delafossite CuO2Sc (#166), pH: 7; a Pourbaix diagram (r2SCAN, with tabulated energies of ions and oxides); Pourbaix decomposition energy at pH 7 and 1.23 V 0.15 eV atom⁻¹; atomic fraction lost to dissolution or gas evolution at pH 7 and 1.23 V (excluding O and H) 0.00 %; V(O-containing solid products)/V(parent) at pH 7, E = 1.23 V 1.0